First-principles data

[DFT (r2SCAN)] CuLi₂N in Pna2₁, orthorhombic: average volume per atom = 10.1 Å3/atom
[DFT (r2SCAN)] AgBaSb₂ in P4/nmm, tetragonal: average volume per atom = 31.2 Å3/atom
[DFT (r2SCAN)] AlAuCs₂As₂ in Ibam, orthorhombic: average volume per atom = 31.9 Å3/atom
[DFT (r2SCAN)] lithium hexafluorophosphate (LiPF₆) in Cmc2₁, orthorhombic: average volume per atom = 11.9 Å3/atom
[DFT (r2SCAN)] Zr5Al3B in P63/mcm: average volume per atom = 18.9 Å3/atom
[DFT (r2SCAN)] BaRa₃Si₂O₄ in Pmn2₁, orthorhombic: average volume per atom = 24.1 Å3/atom
[r2SCAN+U] Ni₂CaO₅ in P-1, triclinic: average volume per atom = 11.1 Å3/atom
[DFT (r2SCAN)] CuAgCs₂F₅ in I4mm, tetragonal: average volume per atom = 18.9 Å3/atom
[r2SCAN+rVV10] RuCrSr₂O₆ in Fm-3m, cubic: average volume per atom = 11.6 Å3/atom
[DFT (r2SCAN)] MnRhIr in P4/mmm: average volume per atom = 13.6 Å3/atom
[hybrid DFT (HSE06)] MnHg₂TeO₆ in R-3, rhombohedral: average volume per atom = 12.4 Å3/atom
[r2SCAN+U] CrLaCaO₄ in Cmc2₁, orthorhombic: average volume per atom = 12.8 Å3/atom
[r2SCAN+rVV10] BiCaBr₂ in P-3m1, trigonal: average volume per atom = 34.5 Å3/atom
[DFT (r2SCAN)] YCuGe in P63/mmc: average volume per atom = 19.3 Å3/atom
[hybrid DFT (HSE06)] TiRa₄Si₃O₁₂ in Pm, monoclinic: average volume per atom = 16.0 Å3/atom
[r2SCAN+rVV10] Bi3O2S2Cl in I4mm: average volume per atom = 20.9 Å3/atom
[DFT (r2SCAN)] Tc₂MoLi₄O₁₂ in Pnma, orthorhombic: average volume per atom = 12.2 Å3/atom
[r2SCAN+rVV10] RbBBrF₃ in Pmn2₁, orthorhombic: average volume per atom = 21.3 Å3/atom
[DFT (r2SCAN)] Na₄Rb₂Te₃ in I4/mmm, tetragonal: average volume per atom = 35.7 Å3/atom
[r2SCAN+U] MoMn₃O₆ in R3, rhombohedral: average volume per atom = 11.4 Å3/atom
[r2SCAN+rVV10] SnF4 in I4/mmm: average volume per atom = 12.7 Å3/atom [experiment: volume = 13.01 Å³/atom (diffraction)]
[r2SCAN+rVV10] nickel (Ni) in Fm-3m, cubic, no spin: average volume per atom = 10.3 Å3/atom [experiment: Ni (Fm-3m): volume = 10.94 Å³/atom (diffraction)]
[DFT (r2SCAN)] Ni₃GeAs₅ in Pmn2₁, orthorhombic: average volume per atom = 16.2 Å3/atom
[DFT (r2SCAN)] BeV₂P in Pmn2₁, orthorhombic: average volume per atom = 11.3 Å3/atom
[DFT (r2SCAN)] B₃PS₃ in C222₁, orthorhombic: average volume per atom = 13.3 Å3/atom
[DFT (r2SCAN)] AuMn in Pmn2₁, orthorhombic: average volume per atom = 16.3 Å3/atom
[DFT (r2SCAN)] sodium orthogermanate (Na₄GeO₄) in P-1, triclinic: average volume per atom = 13.4 Å3/atom
[DFT (r2SCAN)] Li2TiSiO5 in P-1: average volume per atom = 10.6 Å3/atom
[DFT (PBE)] TiMnNaCl₇ in R3, rhombohedral: average volume per atom = 37.0 Å3/atom
[DFT (r2SCAN)] CsZr2N3 in I4/mmm: average volume per atom = 16.5 Å3/atom
[r2SCAN+rVV10] InBiTl₂S₄ in C2/c, monoclinic: average volume per atom = 25.3 Å3/atom
[DFT (r2SCAN)] ZrSnB2 in P3m1: average volume per atom = 14.6 Å3/atom